First-principles data

Q: What does DFT (r2SCAN) give for Lu2Be2CoGaO8 (space group P2_1/c) (temperature: 300)?
A: The κ_ph ∥ c (300 K, BTE, r2SCAN) is 8.96 W m⁻¹ K⁻¹.

Task: estimate the DFT (r2SCAN) result for delafossite CuInO2 (space group R-3m) (temperature: 300).
Answer: κ_ph ∥ c (300 K, BTE, r2SCAN) 37.04 W m⁻¹ K⁻¹

Q: What does DFT (r2SCAN) give for TmHS (space group P-6m2) (temperature: 300)?
A: The κ_ph ∥ c (300 K, BTE, r2SCAN) is 22.37 W m⁻¹ K⁻¹.

Task: estimate the DFT (r2SCAN) result for Sn2GeTe3 (space group P3m1) (temperature: 300).
Answer: κ_ph ∥ c (300 K, BTE, r2SCAN) 0.80 W m⁻¹ K⁻¹

Q: What does DFT (r2SCAN) give for chernovite (YAsO4) (temperature: 300)?
A: The κ_ph ∥ c (300 K, BTE, r2SCAN) is 18.02 W m⁻¹ K⁻¹.

Q: What does DFT (r2SCAN) give for YAg2Zn2V3O12 (space group I4_1/acd) (temperature: 300)?
A: The κ_ph ∥ c (300 K, BTE, r2SCAN) is 1.66 W m⁻¹ K⁻¹.

Q: What does DFT (r2SCAN) give for chalcopyrite Ga0.5Al0.5P (temperature: 300)?
A: The κ_ph ∥ c (300 K, BTE, r2SCAN) is 46.64 W m⁻¹ K⁻¹ and the lattice thermal conductivity enhancement on isotopic purification at 300 K (r2SCAN) is 1.9 %.

Q: What does DFT (r2SCAN) give for ordered GaSb0.5P0.5 (space group I-42d) (temperature: 300)?
A: The κ_ph ∥ c (300 K, BTE, r2SCAN) is 25.95 W m⁻¹ K⁻¹.

Q: What does DFT (r2SCAN) give for ZnAl2GeN4 (space group I-4) (temperature: 300)?
A: The κ_ph ∥ c (300 K, BTE, r2SCAN) is 73.86 W m⁻¹ K⁻¹.

Q: What does DFT (r2SCAN) give for GaSCl (space group P2_13) (temperature: 300)?
A: The κ_ph ∥ c (300 K, BTE, r2SCAN) is 0.43 W m⁻¹ K⁻¹.

Q: What does DFT (r2SCAN) give for CsNbWTe4 (space group Pbcm) (temperature: 300)?
A: The κ_ph ∥ c (300 K, BTE, r2SCAN) is 2.64 W m⁻¹ K⁻¹.

Task: estimate the DFT (r2SCAN) result for NaCoGe2O6 (space group C2/m) (temperature: 300).
Answer: κ_ph ∥ c (300 K, BTE, r2SCAN) 2.70 W m⁻¹ K⁻¹

Q: What does r2SCAN+rVV10 give for Ba3CaCe3ThAs8 (space group R-3m) (temperature: 300)?
A: The κ_ph ∥ c (300 K, BTE, r2SCAN) is 5.31 W m⁻¹ K⁻¹.

Task: estimate the r2SCAN+rVV10 result for Ag2ZnSiTe4 (space group I-4) (temperature: 300).
Answer: κ_ph ∥ c (300 K, BTE, r2SCAN) 0.98 W m⁻¹ K⁻¹

Task: estimate the DFT (r2SCAN) result for YBO3 (space group R-3c) (temperature: 300).
Answer: κ_ph ∥ c (300 K, BTE, r2SCAN) 6.46 W m⁻¹ K⁻¹

Q: What does DFT (r2SCAN) give for BaCuScS3 (space group Cmcm)?
A: The κ_ph ∥ c (300 K, BTE, r2SCAN) is 2.76 W m⁻¹ K⁻¹.

Task: estimate the DFT (r2SCAN) result for MgAl2SiN4 (space group Pmn2_1) (temperature: 300).
Answer: κ_ph ∥ c (300 K, BTE, r2SCAN) 105.92 W m⁻¹ K⁻¹

Q: What does r2SCAN+rVV10 give for BiSiTe3 (space group R-3) (temperature: 300)?
A: The κ_ph ∥ c (300 K, BTE, r2SCAN) is 0.76 W m⁻¹ K⁻¹.
When it is measured, the thermal conductivity is 0.84 W/(m K) (single crystal, 320 K, less the electrons' part).

Q: What does DFT (r2SCAN) give for InI3 (space group P-3) (temperature: 300)?
A: The κ_ph ∥ c (300 K, BTE, r2SCAN) is 0.39 W m⁻¹ K⁻¹.

Q: What does DFT (r2SCAN) give for SrCaB12O8N8 (space group C2) (temperature: 300)?
A: The κ_ph ∥ c (300 K, BTE, r2SCAN) is 2.43 W m⁻¹ K⁻¹.

Task: estimate the DFT (r2SCAN) result for YAgTe2 (space group P3m1) (temperature: 300).
Answer: κ_ph ∥ c (300 K, BTE, r2SCAN) 0.70 W m⁻¹ K⁻¹

Task: estimate the DFT (r2SCAN) result for ordered Y2Ge0.5Si1.5O7 (space group Pm) (temperature: 300).
Answer: κ_ph ∥ c (300 K, BTE, r2SCAN) 6.84 W m⁻¹ K⁻¹

Q: What does DFT (r2SCAN) give for Ti2Nb3Co4CuGe5 (space group R3m) (temperature: 300)?
A: The κ_ph ∥ c (300 K, BTE, r2SCAN) is 13.91 W m⁻¹ K⁻¹.

Q: What does DFT (r2SCAN) give for BaNiO3 (space group P63cm) (temperature: 300)?
A: The κ_ph ∥ c (300 K, BTE, r2SCAN) is 38.74 W m⁻¹ K⁻¹.

Q: What does DFT (r2SCAN) give for KVMo2Se6 (space group P-62m) (temperature: 300)?
A: The κ_ph ∥ c (300 K, BTE, r2SCAN) is 0.58 W m⁻¹ K⁻¹.

Q: What does DFT (r2SCAN) give for Sc4C3 (space group I-43d)?
A: The κ_ph ∥ c (300 K, BTE, r2SCAN) is 10.60 W m⁻¹ K⁻¹.

Q: What does DFT (r2SCAN) give for SnWO4 (space group Pnna) (temperature: 300)?
A: The κ_ph ∥ c (300 K, BTE, r2SCAN) is 1.80 W m⁻¹ K⁻¹.

Q: What does r2SCAN+rVV10 give for Cu3ZrTeI5 (space group P3_1) (temperature: 300)?
A: The κ_ph ∥ c (300 K, BTE, r2SCAN) is 0.81 W m⁻¹ K⁻¹.

Task: estimate the DFT (r2SCAN) result for In4Se3 (space group Pnnm) (temperature: 300).
Answer: κ_ph ∥ c (300 K, BTE, r2SCAN) 1.07 W m⁻¹ K⁻¹
As measured, it has a thermal conductivity of 0.84 W/(m K) (polycrystal, 323 K, less the electrons' part, laser flash).

Q: What does DFT (r2SCAN) give for Be7GeN6 (space group C222) (temperature: 300)?
A: The κ_ph ∥ c (300 K, BTE, r2SCAN) is 31.66 W m⁻¹ K⁻¹.

Q: What does r2SCAN+rVV10 give for Cs6TaVTe8 (space group Pmn2_1) (temperature: 300)?
A: The κ_ph ∥ c (300 K, BTE, r2SCAN) is 0.18 W m⁻¹ K⁻¹.

Q: What does r2SCAN+rVV10 give for ordered CsIn0.5Ga0.5Te2 (space group C2/c) (temperature: 300)?
A: The κ_ph ∥ c (300 K, BTE, r2SCAN) is 0.19 W m⁻¹ K⁻¹.